Simulation summary

Crystal	Symmetry	Case	experimental value	Method	Result
Pd2PtTl	I4/mmm, no. 139	-	-	DFT (r2SCAN)	logarithmic mean energy of the phonons that couple in r2SCAN 10.9 meV; product of λ and the phonons' mean square energy 25 meV²
KLiZnSe2	I-4m2	-	-	DFT (r2SCAN)	volume 23.2 Å³/atom
CaMg2Ga2	I4/mmm	-	-	DFT (r2SCAN)	density 3.37 g/cm³; energy above competing phases -2 meV/atom; cohesive energy 2.60 eV/atom; states at Fermi level 0.47 per eV per atom
Tl3AsO4	P63, no. 173	-	-	the Bethe-Salpeter equation (on r²SCAN's bands)	binding energy of the lowest singlet exciton by the Bethe-Salpeter equation 0.344 eV; separation of the lowest singlet from the first that isn't dark 160 meV
chalcopyrite AgFeSe2	I-42d	-	-	r²SCAN+rVV10	density 5.66 g/cm³; cohesive energy 3.66 eV/atom
Cs2TlScF6	Fm-3m, no. 225	-	-	hybrid DFT (HSE06)	calculated band gap 6.22 eV
Pb7GeS8	P213, no. 198	-	-	hybrid DFT (HSE06)	calculated band gap 1.66 eV
ordered Ga0.5Al0.5Sb	P3m1, no. 156	start: r²SCAN	-	GW (G0W0@r²SCAN)	calculated band gap 1.01 eV
CaScTcH6	F-43m, no. 216	-	-	PBEsol, quasi-harmonic to first order	mean linear thermal expansion at 300 K by PBEsol 24.8 10⁻⁶/K; mean Grüneisen parameter at 300 K by PBEsol 2.37
AcOCl	P4/nmm, no. 129	-	volume = 21.31 Å³/atom (diffraction)	DFT (PBEsol)	volume 20.8 Å³/atom
CsIn3Al2Te8	C2/m, no. 12	-	-	r²SCAN+rVV10	volume 34.0 Å³/atom
ThBiSb	P4/nmm, no. 129	-	-	r²SCAN+rVV10	net magnetic moment 0.00 μB/atom